Simulation summary

Calculations on Fe4B3 [C2/c, monoclinic] (+4.5% shear deformation between [001] and [010]) with LDA yield an electronic density of states near the Fermi level (within about 0.4 eV) of 0.641 states/eV per atom, a spin polarization P close to the Fermi level of -33.10 % and a largest atomic spin magnetic moment of 1.875 μB.

With LDA, we obtain for Mn5Ir [Cmmm, orthorhombic] an electronic density of states near the Fermi level (within about 0.4 eV) of 1.240 states/eV per atom and a largest atomic spin magnetic moment of 2.852 μB.

With PBEsol, we obtain for Fe7Pt2Co5 [P4/mmm] (at 12 GPa) an electronic density of states near the Fermi level (within about 0.4 eV) of 0.867 states/eV per atom, a spin polarization P close to the Fermi level of -45.62 % and a largest atomic spin magnetic moment of 2.671 μB.

With PBEsol, we obtain for Pt5Ni3 [P4/mmm, tetragonal] (spin-restricted) an electronic density of states near the Fermi level (within about 0.4 eV) of 1.768 states/eV per atom and an energy with respect to the ferromagnetically initialized state of 29.09 meV per Ni atom.

With v2-sregTM, we obtain for RhCo2Ir9 [P4/mmm, tetragonal] (cell parameters taken from RhCo2Ni9) an electronic density of states near the Fermi level (within about 0.4 eV) of 0.859 states/eV per atom.

Calculations on MnAl6 [Cmcm, orthorhombic] (-1.6% [010] uniaxial strain) with PBEsol yield an electronic density of states near the Fermi level (within about 0.4 eV) of 0.327 states/eV per atom, an energy relative to the unstrained structure of 2.170 meV atom⁻¹ and a uniaxial stress σ (positive in tension) of -2.941 GPa.

Calculations on CaTaNbRu3 [I4/mmm, tetragonal] with SCAN+rVV10 yield an electronic density of states near the Fermi level (within about 0.4 eV) of 0.533 states/eV per atom.

With PBEsol+D3(BJ), we obtain for copper(II) aluminate (CuAl2O4) [Fd-3m, cubic] (+1% [001] uniaxial strain) an electronic density of states near the Fermi level (within about 0.4 eV) of 0.471 states/eV per atom, a spin polarization P close to the Fermi level of -72.64 % and a largest atomic spin magnetic moment of 0.624 μB.

Calculations on W2MnPtNi2 [P4mm, tetragonal] ((100) in-plane biaxial strain of -1.6%) with HSE06 yield an electronic density of states near the Fermi level (within about 0.4 eV) of 0.511 states/eV per atom and a largest atomic spin magnetic moment of 3.893 μB.

With HSE06, we obtain for Pd2CoNiSb8 [P-1, triclinic] ((001) in-plane biaxial strain of +1.5%) an electronic density of states near the Fermi level (within about 0.4 eV) of 0.344 states/eV per atom, an energy relative to the unstrained structure of 5.852 meV atom⁻¹ and an average in-plane stress (tensile positive) of 2.555 GPa.

With SCAN+rVV10, we obtain for TaMo2Si3C6 [P3m1, trigonal] an electronic density of states near the Fermi level (within about 0.4 eV) of 0.298 states/eV per atom.

With PBEsol, we obtain for FePt5 [Cmmm, orthorhombic] (spin-restricted) an electronic density of states near the Fermi level (within about 0.4 eV) of 1.807 states/eV per atom and an energy relative to the ferromagnetically initialized state of 1049 meV per Fe atom.

With rVV10, we obtain for C6Cl2As2S4 [P2_1/c, monoclinic] an electronic density of states near the Fermi level (within about 0.4 eV) of 0.100 states/eV per atom.

With vdW-DF-cx, we obtain for Sr2Mg2SiGa [P2_1/m, monoclinic] an electronic density of states near the Fermi level (within about 0.4 eV) of 0.405 states/eV per atom.

Calculations on HfMn2Ni9 [I4/mmm, tetragonal] (ordered I4/mmm structure with 67% unlike-atom pairs) with PBEsol yield an electronic density of states near the Fermi level (within about 0.4 eV) of 0.959 states/eV per atom, a spin polarization P close to the Fermi level of 14.52 %, a Voigt–Reuss–Hill shear modulus of 98.53 GPa, an E_VRH of 254.5 GPa, a highest phonon frequency at q = 0 for the cell used in the calculation of 303.8 cm⁻¹ and a largest atomic spin magnetic moment of 3.163 μB.

Calculations on Co2HfZr2S8 [C2/m, monoclinic] (cell parameters taken from Mn2HfZr2S8) with PBEsol+SOC yield an electronic density of states near the Fermi level (within about 0.4 eV) of 0.616 states/eV per atom, a largest atomic spin magnetic moment of 1.085 μB and a maximum absolute local orbital moment of 0.157 μB.

Calculations on Y4Ir7Si6 [Im-3m] with PBEsol yield an electronic density of states near the Fermi level (within about 0.4 eV) of 0.411 states/eV per atom, a Voigt–Reuss–Hill shear modulus of 110.3 GPa, an E_VRH of 274.9 GPa, a C11 of 303.2 GPa, a C12 of 119.7 GPa and a C44 of 124.7 GPa.

Calculations on LuAu3As2 [C2/m, monoclinic] with r2SCAN yield an electronic density of states near the Fermi level (within about 0.4 eV) of 0.197 states/eV per atom.

Calculations on PtNi [R-3m] (spins alternating (10-11) planes) with BEEF-vdW yield an electronic density of states near the Fermi level (within about 0.4 eV) of 1.841 states/eV per atom and a largest atomic spin magnetic moment of 0.287 μB. Experimentally, Ni0.5Pt0.5 (alloy, Fm-3m) has an ordered moment of 0.28 μB (for Ni, magnetic diffuse neutron scattering).

Calculations on Pt4NiGa [Cmmm, orthorhombic] (spin-restricted) with r2SCAN yield an electronic density of states near the Fermi level (within about 0.4 eV) of 0.834 states/eV per atom.

With PBEsol, we obtain for ZrPd6Ga [Amm2] (+1.5% biaxial strain in the (001) plane, other dimensions held) an electronic density of states near the Fermi level (within about 0.4 eV) of 0.503 states/eV per atom, an energy relative to the unstrained structure of 8.646 meV atom⁻¹ and an average in-plane stress (tensile positive) of 5.888 GPa.

Calculations on Mn3FeCo2Ni6 [Pmm2, orthorhombic] ((001) in-plane biaxial strain of +1%) with r2SCAN (remark: doubtful: it relaxed to a cell whose proportions differ from the given one's by over 8%) yield an electronic density of states near the Fermi level (within about 0.4 eV) of 0.578 states/eV per atom, a spin polarization P close to the Fermi level of -49.39 %, a largest atomic spin magnetic moment of 3.656 μB, an energy relative to the unstrained structure of 2.357 meV atom⁻¹ and an average in-plane stress (tensile positive) of 3.153 GPa.

With WC, we obtain for Ni12MgSi3 [P4/mmm, tetragonal] an electronic density of states near the Fermi level (within about 0.4 eV) of 0.909 states/eV per atom and a largest atomic spin magnetic moment of 0.003 μB.

Calculations on Sn3Ge7Si2 [Cm] (-2% biaxial strain in the (010) plane) with PBEsol yield an electronic density of states near the Fermi level (within about 0.4 eV) of 0.122 states/eV per atom, an energy relative to the unstrained structure of 8.805 meV atom⁻¹ and an average in-plane stress (tensile positive) of -2.721 GPa.